At the PBEsol level, VNO (P2_1/c, monoclinic) (remark: doubtful) shows a mean electronic relative permittivity of 19.72 and a long-wavelength refractive index (mean over directions) of 4.441.
At the PET-OMAD-S (machine-learned potential) level, ZnBeTe2 (P-4m2, tetragonal) (uniaxial strain ε = -0.75% along [001]) shows a volume of 24.9 Å³/atom.
According to PBEsol, Mo2Al (I4/mcm) (remark: without LO-TO splitting) has a highest zone-center phonon of 521 cm-1.
At the PBEsol level, Fe2MnSi (Fm-3m, cubic) ((110) plane strained biaxially by +1.6%) shows a lowest optical phonon at the zone centre (negative if imaginary) of 234.1 cm⁻¹.
At the AM05 level, W4TiC5 (Amm2) (remark: doubtful: it includes the strain energy of another functional's geometry) shows a formation energy of -0.19 eV/atom.
At the optB86b-vdW level, Ba2CsO6At (R-3, rhombohedral) (remark: doubtful: it includes the strain energy of another functional's geometry) shows a formation energy of -1.84 eV/atom.
At the MS0 level, AuKI2 (P6_3/mmc, hexagonal) shows a formation energy of -0.88 eV/atom.
According to HSE06, NiTa2 (Fmmm, orthorhombic) has a volume of 15.4 Å³/atom. Measurements on NiTa2 (I4/mcm) find a volume of 15.69 Å³/atom (diffraction).
According to PBEsol+D3(BJ), BiRb2SbO4 (C2, monoclinic) (remark: doubtful: it includes the strain energy of another functional's geometry) has a formation energy of -1.55 eV/atom.
At the PBEsol level, Al2TiHf (P4/mmm, tetragonal) (sheared by +1.5% between the [001] and [110] axes) shows a density of states within about 0.2 eV of the Fermi level of 0.822 states/eV per atom, a mean Fermi velocity of 4.067 10⁵ m/s, an energy relative to the unstrained cell of 1.344 meV/atom and a shear stress of 1.683 GPa.
According to LDA, tetragonal TiSnO3 (P4mm, tetragonal) has a theoretical band gap of 0.80 eV. Experiment gives TiSnO3 (R-3) a band gap of 1.82 eV (powder, diffuse reflectance).
At the HISS level, TiLaMg6 (P4/mmm, tetragonal) (remark: not the ground state) shows a density of states within about 0.2 eV of the Fermi level of 0.396 states/eV per atom, a spin polarisation near the Fermi level of 10.42 % and a largest spin moment on one atom of 1.905 μB.
According to Stillinger-Weber (force field), Cd2HgZnTe4 (P3m1) (+6.75% shear strain between [0001] and [11-20]) (remark: without LO-TO splitting) has a highest zone-center phonon of 262 cm-1.
At the HSEsol level, Ga5P3Se3 (Pmm2) shows an elastic Debye temperature of 332.9 K.
According to r2SCAN+rVV10, FeInCl6 (P-1, triclinic) has a magnetic moment of 0.00 μB/atom.
According to optB88-vdW, NiZr3O (Cmcm, orthorhombic) ((010) plane strained biaxially by +0.75%) has a density of states within about 0.2 eV of the Fermi level of 0.701 states/eV per atom.
According to PBEsol, BeZn4Se3Te2 (Imm2) has a volume of 23.3 Å³/atom.
According to PET-MAD-S 1.6 (machine-learned potential), NaRbTeBr6 (P312, trigonal) has a formation energy of -1.22 eV/atom.
According to AM05, Co4Al3Ti (Im-3m, cubic) (remark: doubtful: it includes the strain energy of another functional's geometry) has a formation energy of -0.57 eV/atom.
At the PBEsol level, Zn2Be2STe3 (Pm, monoclinic) shows a formation energy of -0.46 eV/atom.
According to HSE06, Si5Ge3 (P1, triclinic) has an energy of mixing from Si and Ge in the Ia-3 structure of 16.25 meV/atom.
According to MS-PBEl, SnPtSb (Pmn2_1, orthorhombic) (remark: doubtful: it includes the strain energy of another functional's geometry) has a formation energy of -0.52 eV/atom.
According to GFN1-xTB (tight binding), Al3GaAs2PSb (Pm, monoclinic) ((001) plane strained biaxially by -1%) has a volume of 22.6 Å³/atom.
According to HLE16, AuSiAs (R3m) has a theoretical band gap of 1.54 eV.